{"compound": "lead tin tungsten oxide Pb₃Sn₃WO₁₂", "space_group": "R3", "method": "PBEsol", "formation energy [eV per atom]": -1.61}
{"compound": "barium scandium hafnium oxide BaSc₂HfO₆", "space_group": "P4/mmm", "method": "PBEsol", "formation energy [eV per atom]": -2.98}
{"compound": "GaAsP₂Te₆", "space_group": "R3", "method": "vdW-DF-cx", "formation energy [eV per atom]": 0.09}
{"compound": "orthorhombic potassium niobate", "method": "LDA", "formation energy [eV per atom]": -3.00, "experiment": "formation enthalpy = -1336 kJ/mol (orthorhombic perovskite, powder, 298 K, oxide melt solution calorimetry with thermochemical cycle)"}
{"compound": "hafnium platinum silicide Hf₃PtSi₄", "space_group": "Pm", "method": "r2SCAN", "remark": "doubtful: it includes the strain energy of another functional's geometry", "formation energy [eV per atom]": -0.62}
{"compound": "Cd₂PbSSe₂", "space_group": "Imm2", "method": "PBE", "formation energy [eV per atom]": -0.53}
{"compound": "In₃P₂As", "space_group": "P3m1", "method": "PBE", "formation energy [eV per atom]": -0.24}
{"compound": "NbSi₆C₅Ge₂", "space_group": "R3m", "method": "PET-OMAD-S (machine-learned potential)", "formation energy [eV per atom]": 0.12}
{"compound": "potassium bismuth hafnium oxide KBiHf₂O₆", "space_group": "Amm2", "system": "relaxed from orthorhombic Amm2", "method": "PBEsol", "formation energy [eV per atom]": -2.80}
{"compound": "intermetallic IrCuAl₄", "space_group": "P4/mmm", "method": "MACE-MPA-0 (machine-learned potential)", "formation energy [eV per atom]": -0.37}
{"compound": "Ba3CaF8", "space_group": "Pm-3m", "method": "PBE", "formation energy [eV per atom]": -3.85}
{"compound": "Pd5NiGeSi2", "space_group": "Amm2", "method": "BLYP", "formation energy [eV per atom]": -0.43}
{"compound": "La₂SbO₂", "space_group": "I4/mmm", "method": "MACE-MPA-0 (machine-learned potential)", "formation energy [eV per atom]": -2.84}
{"compound": "calcium thioaluminate", "space_group": "Fd-3m", "method": "vdW-DF-cx", "formation energy [eV per atom]": -1.56}
{"compound": "indium aluminum phosphide In₃AlP₄", "space_group": "Pmmm", "method": "PBEsol", "formation energy [eV per atom]": 0.10}
{"compound": "NbTa₂CN₂", "space_group": "Pm", "method": "LDA", "remark": "doubtful: it includes the strain energy of another functional's geometry", "formation energy [eV per atom]": -1.13}
{"compound": "Pt4GeSi3", "space_group": "R3m", "method": "PBEsol", "formation energy [eV per atom]": -0.54}
{"compound": "scandium manganese aluminum carbide ScMn₂AlC", "space_group": "P4/mmm", "system": "ferromagnetically ordered", "method": "MS2", "remark": "doubtful: it includes the strain energy of another functional's geometry", "formation energy [eV per atom]": -0.14}
{"compound": "tungsten molybdenum telluride WMoTe₄", "space_group": "P-6m2", "method": "LDA", "remark": "doubtful: it includes the strain energy of another functional's geometry", "formation energy [eV per atom]": -0.19}
{"compound": "In₃PAsSb", "space_group": "Imm2", "method": "PET-OMAD-S+D3(BJ) (machine-learned potential)", "formation energy [eV per atom]": -0.06}
{"compound": "scandium aluminum carbide ScAl₃C₃", "space_group": "P6₃/mmc", "method": "PET-OMAD-S (machine-learned potential)", "formation energy [eV per atom]": -0.38}
{"compound": "lithium titanium molybdenum oxide Li₂TiMoO₆", "space_group": "R3", "method": "AM05", "formation energy [eV per atom]": -2.42}
{"compound": "Al6N3AsP2", "space_group": "P31m", "method": "LDA", "formation energy [eV per atom]": -0.77}
{"compound": "titanium aluminum oxide TiAlO₃", "space_group": "R3c", "method": "LDA", "formation energy [eV per atom]": -3.20}